Q: What does PBEsol give for TiWO4 (Cmmm) (remark: without LO-TO splitting)?
A: The highest-frequency Γ mode without LO–TO splitting is 688 1/cm.

Q: What does PET-OMAD-S (machine-learned potential) give for B2 RuSc (Pm-3m) (ε_biax = +3% in the (111) plane, all other strains zero) (remark: without LO-TO splitting)?
A: The highest-frequency Γ mode without LO–TO splitting is 202 1/cm.

Task: estimate the PET-MAD-S 1.6 (machine-learned potential) result for PbSi3C2Ge2 (Pmm2) (remark: without LO-TO splitting).
Answer: highest-frequency Γ mode without LO–TO splitting 945 1/cm

Task: estimate the PBE result for AuPd (Pm-3m) (lattice parameters set to PdCu values) (remark: without LO-TO splitting).
Answer: highest-frequency Γ mode without LO–TO splitting 260 1/cm

Q: What does r²SCAN+rVV10 give for TiS2 (P-3m1) ((0001) plane strained biaxially by +2%) (remark: without LO-TO splitting)?
A: The highest-frequency Γ mode without LO–TO splitting is 361 1/cm.

Task: estimate the PET-OMat-S (machine-learned potential) result for LuLaFe4 (F-43m) (remark: without LO-TO splitting).
Answer: highest-frequency Γ mode without LO–TO splitting 211 1/cm

Q: What does EAM (force field) give for Fe3Co2Ni7 (Pmmm) (remark: without LO-TO splitting)?
A: The highest-frequency Γ mode without LO–TO splitting is 311 1/cm.

Q: What does SevenNet-l3i5 (machine-learned potential) give for SnTiS4 (Imma) (remark: without LO-TO splitting)?
A: The highest-frequency Γ mode without LO–TO splitting is 327 1/cm.

Q: What does LDA give for WS3 (P4/nmm) (remark: without LO-TO splitting)?
A: The highest-frequency Γ mode without LO–TO splitting is 549 1/cm.

Task: estimate the PBEsol result for SnCu3 (P6_3/mmc) (uniaxial strain ∥ [1-100]: +3%) (remark: doubtful: the k-mesh, or the interpolation on it, may be too coarse; without LO-TO splitting).
Answer: highest-frequency Γ mode without LO–TO splitting 229 1/cm

Task: estimate the SevenNet-l3i5 (machine-learned potential) result for TiAl2SrO6 (R32) (remark: without LO-TO splitting).
Answer: highest-frequency Γ mode without LO–TO splitting 805 1/cm

Task: estimate the EAM (force field) result for Al5Ni (R-3c) (remark: without LO-TO splitting).
Answer: highest-frequency Γ mode without LO–TO splitting 400 1/cm

Task: estimate the PET-OMat-S (machine-learned potential) result for Ga5In2As2Sb5 (Cm) (remark: without LO-TO splitting).
Answer: highest-frequency Γ mode without LO–TO splitting 224 1/cm

Q: What does PBEsol give for HgCuSTe (P3m1) (remark: without LO-TO splitting)?
A: The highest-frequency Γ mode without LO–TO splitting is 309 1/cm.

Task: estimate the GFN1-xTB (tight binding) result for rock-salt InN ((001) plane strained biaxially by -1.5%) (remark: without LO-TO splitting).
Answer: highest-frequency Γ mode without LO–TO splitting 285 1/cm
In the lab, InN (F-43m) shows a highest zone-centre phonon of 457 cm⁻¹ (film, Raman scattering).

Task: estimate the MACE-MPA-0 (machine-learned potential) result for HfGeO4 (Pnc2) (remark: doubtful: it relaxed to a cell whose proportions differ from the given one's by over 8%; without LO-TO splitting).
Answer: highest-frequency Γ mode without LO–TO splitting 757 1/cm

Task: estimate the RPBE result for marcasite-type RuP2 (remark: without LO-TO splitting).
Answer: highest-frequency Γ mode without LO–TO splitting 485 1/cm

Task: estimate the SevenNet-0 (machine-learned potential) result for SrNiPt (Imma) (remark: without LO-TO splitting).
Answer: highest-frequency Γ mode without LO–TO splitting 194 1/cm

Task: estimate the PBE+D3 result for Hg3STe2 (P3m1) (+0.75% uniaxial strain along [0001]) (remark: without LO-TO splitting).
Answer: highest-frequency Γ mode without LO–TO splitting 235 1/cm

Q: What does MACE-MPA-0 (machine-learned potential) give for Ni8PdFe2Mn (Pmmm) (remark: without LO-TO splitting)?
A: The highest-frequency Γ mode without LO–TO splitting is 259 1/cm.

Q: What does r²SCAN give for AgY (Cmcm) (remark: without LO-TO splitting)?
A: The highest-frequency Γ mode without LO–TO splitting is 147 1/cm.

Q: What does PET-OMat-S (machine-learned potential) give for TaAs (I4_1md) ((110) plane strained biaxially by +3%) (remark: without LO-TO splitting)?
A: The highest-frequency Γ mode without LO–TO splitting is 252 1/cm.
Experimentally, TaAs (I41md) has a highest zone-centre phonon of 261 cm⁻¹ (at room temperature, by polarised Raman scattering, on a single crystal).

Q: What does r²SCAN give for Ge2SSe3 (C2) (uniaxial strain ∥ [001]: -0.8%) (remark: without LO-TO splitting)?
A: The highest-frequency Γ mode without LO–TO splitting is 365 1/cm.

Q: What does PBEsol give for Ga3PAsSb (Imm2) (remark: without LO-TO splitting)?
A: The highest-frequency Γ mode without LO–TO splitting is 331 1/cm.